First-principles data

Crystal & Symmetry & Case & Method & Remark & Result & observed \\
\hline
2H-AlCuO$_2$ & - & - & r2SCANh & - & cell volume per atom 9.8 A^3/atom & volume = 9.99 Å³/atom (diffraction) \\
Gd3InO6 & R-3 & temperature: 300, mass of: Gd, mass: 88.9 & Boltzmann equation in r2SCAN, with Gd's mass set to 88.9 & without scattering by spins & average lattice thermal conductivity at 300 K (BTE, r2SCAN) with the atomic mass of one element changed 10.74 W/m-K; maximum directional κ$_L$ at 300 K from the r2SCAN phonon Boltzmann transport equation with one element's mass modified 11.10 W/m-K; lattice thermal conductivity along the least conductive direction at 300 K (BTE, r2SCAN, one element's atomic mass modified) 10.01 W/m-K; lattice thermal conductivity anisotropy κ$_{max}$/κ$_{min}$ at 300 K with one element's mass changed (BTE, r2SCAN) 1.11; isotopically pure average lattice thermal conductivity at 300 K (r2SCAN, BTE, one element's mass changed) 10.77 W/m-K; κ$_L$ along a at 300 K (BTE, r2SCAN, one element's mass modified) 11.10 W/m-K & - \\